sudburyite (PdSb) in P63/mmc
functional: DFT-PBEsol
volume: 20.1 Å³ per atom
observed: volume = 20.10 Å³/atom (diffraction)

TaSnSe4 in P-3m1
functional: DFT-PBE
remark: doubtful: it includes the strain energy of another functional's geometry
formation energy: -0.49 eV per atom

WTe2, 2D slab
functional: DFT-PBEsol
ionization energy: 4.76 eV

In4Al3GaS12 in R3
functional: DFT-PBE
hole mass (harmonic mean over directions): 0.699 m_e

FePb2TaO6 in Fm-3m
functional: DFT-PBEsol
lattice constant a: 7.977 Å
density: 9.776 g/cm³
mean distance to the nearest neighbour: 2.153 Å
shortest distance from Pb to its first shell of neighbours: 2.820 Å
longest distance from Pb to its first shell of neighbours: 2.820 Å

Tl2SiF6 in Fm-3m
functional: DFT (LDA)
calculated smallest direct gap: 4.446 eV

KF in Fm-3m, at p = 12 GPa
functional: optB88-vdW
remark: doubtful
hole mass (harmonic mean over directions): 2.460 m_e

monoclinic TaTe2 in C2/m, -1.5% strain applied along the [100] axis
functional: PBE+D3(BJ)
longest distance from Ta to its first shell of neighbours: 2.891 Å
mean transverse strain: 0.345 %

AgCrSe2 in R3m
functional: CHGNet 0.3.0 (machine-learned potential)
lowest optical phonon at the zone centre (negative if imaginary): -27.27 cm⁻¹

SnPtSe4, sheet, on the lattice of SnPtS4
functional: DFT-PBEsol
ionization energy: 5.07 eV

Pt3Ni3Ge2Si in Pm
functional: DFT-PBE
density of states within about 0.2 eV of the Fermi level: 0.259 states/eV per atom

delta-NbN
functional: PW91
volume: 10.8 Å³ per atom
observed: volume = 10.50 Å³/atom (diffraction)